Simulation summary

CFeHf3 (space group Cmcm) was studied in r²SCAN with spin–orbit coupling, where its magnetic anisotropy constant equals 0.56 MJ/m³ and its magnetic anisotropy energy equals 0.29 meV per magnetic atom.

Al on Ti's site in LiTiF5 (space group C2/c) (in the growth that favours it most) was studied in r²SCAN with HSE06 band edges (remark: further charges may be stable), where its formation energy with Fermi level in mid gap equals 0.78 eV.

ordered AgAlTe0.5S1.5 (space group C2) was studied in r2SCAN meta-GGA (remark: signs depend on the cell's orientation), where its Pockels coefficient (r61) equals -0.32 pm/V.

Cs2DyPu2S6 (space group C2/m) was studied in HSE06 hybrid DFT (remark: 4f levels left out), where its calculated band gap equals 0.43 eV.

Within GW (G0W0 from r²SCAN), Ag2GeS2Te (space group Imm2) is found to have a calculated least direct gap of 1.15 eV, a calculated band gap with spin-orbit coupling of 1.17 eV and a calculated least direct gap with spin-orbit coupling of 1.17 eV.

Within r2SCAN meta-GGA, the 193Ir Mössbauer spectrum of IrNi5 (space group Cm) is found to have a quadrupole splitting (Ir) of -1.14 mm/s, a field gradient Vzz (Ir) of -7.42 ×10²¹ V/m² and a field gradient's asymmetry (Ir) of 0.06.

CoMoNi (space group Imm2) was studied in r²SCAN with spin–orbit coupling, where its orbital moments (spins along c, Co) equals 0.074 μB, its orbital moments (spins along c, Ni) equals 0.009 μB, its orbital moments (spins along [0.57 1 0], Co) equals 0.052 μB and its orbital moments (spins along [0.57 1 0], Ni) equals 0.004 μB.

Within HSE06 hybrid DFT, RbS2U (space group R-3m) is found to have a calculated band gap of 0.41 eV.

Within r²SCAN with HSE06 band edges, La(Ba) in Ba3O5Si (space group I4/mcm) (Wyckoff site 8h, x = 0.18, y = 0.68, z = 0, growth conditions giving the lowest defect formation energy) (remark: further charges may be stable) is found to have a formation energy with Fermi level at valence band top (charge +1) of -2.75 eV.

Rb (space group Im-3m) was studied in optB86b-vdW, where its bulk modulus equals 3 GPa. Experiment gives it a bulk modulus of 2.46 GPa (bcc (Rb-I), powder, 300 K, x-ray diffraction).

Within r²SCAN+rVV10, TlBiHgCl6 (space group P-31c) is found to have a field gradient Vzz (Hg) of 0.027 ×10²¹ V/m², a field gradient's asymmetry (Hg) of 0.00, a quadrupole coupling size (Hg) of 0.253 MHz and a highest NQR line (Hg) of 0.126 MHz.

Within HSE06 with spin–orbit coupling, Sr4Bi2O (space group P21/m) is found to have a undoped Seebeck coefficient (third, 900 K) of 48 μV/K.

Within r²SCAN+rVV10, Fm-3m NaCl(100) on P-43m Cu3TaS4(100) is found to have a work of separation of 0.34 J/m² and an interface dipole of -1.59 eV.

Within r2SCAN meta-GGA, CaGe2PtRh (space group I-4m2) is found to have a field gradient Vzz (Pt) of 0.22 ×10²¹ V/m² and a field gradient's asymmetry (Pt) of 0.00.

Within r2SCAN meta-GGA, the 197Au Mössbauer spectrum of Sr5Ag2Au (space group I4/mcm) is found to have a quadrupole splitting (Au) of -1.52 mm/s, a field gradient Vzz (Au) of -14.3 ×10²¹ V/m² and a field gradient's asymmetry (Au) of 0.00.

Within r2SCAN meta-GGA, La3O4Se3Sr (space group Amm2) is found to have a daylight through a 10 nm film of 72 %.